Calculated properties

Ta₂Mo₂C₃ (C2/m, no. 12) | PET-OMat-S (machine-learned potential) (remark: without LO-TO splitting) | top zone-centre optical mode: 700 cm-1
Pd₂Nb (Immm, no. 71), -2% equibiaxial strain in (100) | PET-OMat-S (machine-learned potential) (remark: without LO-TO splitting) | top zone-centre optical mode: 204 cm-1
In₃Nb₅ (Cmmm, no. 65) | PET-OMat-S (machine-learned potential) (remark: without LO-TO splitting) | top zone-centre optical mode: 222 cm-1
CdZn3Te4 (Pmm2) | DFT-r2SCAN (remark: without LO-TO splitting) | top zone-centre optical mode: 184 cm-1
GaSF (R3m, no. 160), P = 6 GPa | CHGNet 0.3.0+D3(BJ) (machine-learned potential) (remark: without LO-TO splitting) | top zone-centre optical mode: 626 cm-1
TlNb₂ (I4/mmm, no. 139) | DFT-r2SCAN (remark: without LO-TO splitting) | top zone-centre optical mode: 197 cm-1
Cd₆S₃Se₂Te (P4̄m2, no. 115) | DFT-PBEsol (remark: without LO-TO splitting) | top zone-centre optical mode: 268 cm-1
KHBr2 (R-3m), -1.2% uniaxial strain along [1-100] | DFT-HSE06 (remark: without LO-TO splitting) | top zone-centre optical mode: 709 cm-1
Cs₂Ca₂SbBi (P4mm, no. 99) | DFT-PBEsol (remark: without LO-TO splitting) | top zone-centre optical mode: 187 cm-1
Bi₂AuGa (R3m, no. 160) | DFT-r2SCAN (remark: without LO-TO splitting) | top zone-centre optical mode: 173 cm-1
ordered Ga₀.₅Al₀.₅N (Cm, no. 8), +2.25% strain along [100], no Poisson relaxation | DFT-PBEsol (remark: without LO-TO splitting) | top zone-centre optical mode: 681 cm-1
K₂H₂Te (C2/c, no. 15) | MACE-MPA-0 (machine-learned potential) (remark: without LO-TO splitting) | top zone-centre optical mode: 4148 cm-1
SnGa₂PdCa (I4mm, no. 107) | DFT-HSE06 (remark: without LO-TO splitting) | top zone-centre optical mode: 186 cm-1
chalcopyrite copper gallium disulfide, -3% strain along [110], no Poisson relaxation | DFT-PBEsol (remark: without LO-TO splitting) | top zone-centre optical mode: 374 cm-1 [observed: unstrained CuGaS2 (chalcopyrite, I-42d): highest zone-centre phonon = 372 cm⁻¹ (Raman spectroscopy)]
HgF2 (Pnma), +1% uniaxial strain along [100] | PET-OMAD-S+D3(BJ) (machine-learned potential) (remark: without LO-TO splitting) | top zone-centre optical mode: 376 cm-1
orthorhombic SnWO₄, +1% equibiaxial strain in (001) | DFT-r2SCAN (remark: without LO-TO splitting) | top zone-centre optical mode: 972 cm-1 [observed: unstrained SnWO4 (Pnna): highest zone-centre phonon = 778 cm⁻¹ (powder, micro-Raman spectroscopy)]